First-principles data

| compound | symmetry | system | measured | theory | remark | result |
|---|---|---|---|---|---|---|
| Ba2ZrPtO6 | Fm-3m | - | - | DFT-LDA | - | Voigt–Reuss–Hill shear modulus 102.1 GPa; Young's modulus (Voigt–Reuss–Hill average) 260.1 GPa; elastic stiffness constant C11 381.0 GPa; elastic stiffness constant C12 96.70 GPa; elastic stiffness constant C44 81.67 GPa |
| Mg2GeSiP4 | I-4 | - | - | AK13 | - | orientationally averaged electronic relative permittivity ε_r,∞ 6.691; polarization-averaged long-wavelength refractive index 2.587 |
| BaPtGa3 | I4mm | - | - | HSE | - | lowest zone-center optical phonon frequency (negative if imaginary) 74.74 1/cm |
| TaMo7 | P4/mmm | - | - | AM05 | - | mean atomic volume 15.5 Å^3/atom |
| SnZnSe2 | R3m | - | - | EV93 | doubtful | orientationally averaged electronic relative permittivity ε_r,∞ 7.885; polarization-averaged long-wavelength refractive index 2.808 |
| Ba2SeH2 | P-3m1 | at 2 gigapascals | - | DFT-LDA | - | theoretical lowest direct band-gap energy E_dir 1.811 eV |
| LaRh2NiB | P4/mmm | on the lattice of ScRh2NiB | - | GGA-PBEsol | - | bulk resistivity × MFP, basal plane 27.62 10⁻¹⁶ Ω m²; bulk resistivity × MFP, c direction 49.13 10⁻¹⁶ Ω m² |
| TiNiPd2 | P4/mmm | - | - | r2SCAN+rVV10 | - | heat of formation -0.56 eV per atom |
| TaNO | C2/m | +2.4% (100) biaxial strain | unstrained TaNO (C2/m): smallest direct gap 2.59 eV (powder, optical) | HSE | - | theoretical lowest direct band-gap energy E_dir 3.340 eV |
| InGa5As6 | P31m | uniaxial strain ∥ [11-20]: -1.5% | - | HSE | - | lowest zone-center optical phonon frequency (negative if imaginary) 56.75 1/cm |
| Ta6GaSi | Pm-3 | - | - | PET-OMat-S (machine-learned potential) | - | incompressibility 186 GPa |
| Mg3ZnCd | Imm2 | at 1 GPa | - | r²SCAN | - | mean atomic volume 20.4 Å^3/atom |